First-principles data

Formula  Space group  Case  Theory  Remark  Volume [Å³ per atom]  experiment
tetragonal barium aluminum titanium oxide (BaAl₂TiO₆)  No. 123  -  PBEsol  -  10.2  -
hexagonal Ti₂TaCu₆ intermetallic  No. 191  under an applied pressure of 4.5 GPa  PBEsol  -  12.7  -
tetragonal Pd₈Al intermetallic  No. 139  -  PET-OMat-S (machine-learned potential)  -  15.1  -
tetragonal tantalum phosphide (TaP)  No. 109  ε_[110] = -0.8%, uniaxial  HSE06  -  15.5  -
orthorhombic ordered Zr₀.₅Ti₂.₅S₄  No. 65  -  OFR2  -  16.8  -
rhombohedral CsIO₃  No. 160  biaxial ε∥ = -2.4%, (0001) plane  PBEsol  -  18.9  unstrained CsIO3 (R3m): volume = 20.37 Å³/atom (296 K, diffraction)
CaAu2GeS2Se2  C2  +1.2% biaxial strain in the (100) plane  HSE06+D3  -  25.3  -
trigonal In₂Ga₂N₃As  No. 156  ε_[0001] = +1.6%, uniaxial  PBEsol  -  16.1  -
rhombohedral AgNi₂IO₆  No. 146  biaxial ε∥ = +2%, (0001) plane  HISS  not the ground state  11.7  -
tetragonal Y₂CoNi₄Sn₃ intermetallic  No. 115  -  PBEsol  -  17.5  -
NaSrSbCl6  P312  -  r2SCAN  -  29.4  -
hexagonal TiCuAu intermetallic  No. 191  -  EAM (force field)  -  16.3  -